Computed values

formula  space group  theory  average volume per atom [A^3/atom]  experiment
Cu2ZnB2O6  #14  r2SCAN+U  10.0  -
Fe5B3  #140  DFT (r2SCAN)  9.0  -
LiBa2In7  #115  r2SCAN+rVV10  29.0  -
Sc2Rh5P2  P4/mmm  r2SCAN+rVV10  14.7  -
Tl3AsS3  Cm  r2SCAN+rVV10  28.8  Tl3AsS3 (R3m): volume 26.41 Å³/atom (diffraction)
AgCd2InSe4  #121  r2SCAN+rVV10  28.0  -
Ba3Ca4  #139  DFT (r2SCAN)  52.2  -
TiV3  #129  DFT (PBEsol)  13.8  -